Calculated properties

[CHGNet 0.3.0+D3(BJ) (machine-learned potential)] KCe2FeO6 [R-3, #148]: isotropic shear modulus μ (Hill approximation) = 29.62 GPa, Hill Young's modulus E_H = 76.84 GPa, single-crystal elastic constant C11 = 161.1 GPa, single-crystal elastic constant C12 = 84.48 GPa, single-crystal elastic constant C13 = 16.17 GPa, single-crystal elastic constant C33 = 79.31 GPa
[DFT-LDA] gallium(II) sulfide [C2/m, #12]: mean atomic volume = 20.7 A^3/atom [measured: GaS (P63/mmc): volume = 21.57 Å³/atom (diffraction)]
[r2SCAN meta-GGA] MgNi2Al [P4/mmm, #123]: heat of formation = -0.42 eV/atom
[r2SCAN meta-GGA] AsSeBr [P2_1/m, #11] (remark: doubtful: it includes the strain energy of another functional's geometry): heat of formation = -0.35 eV/atom
[DFT (PBEsol)] Na5CuO2Te [P4/mmm, #123]: CBM effective mass = 0.46 m0
[r2SCAN meta-GGA] BeZn4SeTe4 [Imm2, #44], (001)-plane biaxial strain: -0.75% (remark: without LO-TO splitting): highest phonon wavenumber at q = 0 (without LO–TO splitting) = 443 cm-1
[r2SCAN meta-GGA] NaCa2InCl6 [R3, #146]: ε_s = 10.4
[N12] SrTiIrIn [F-43m, #216]: mean atomic volume = 19.4 A^3/atom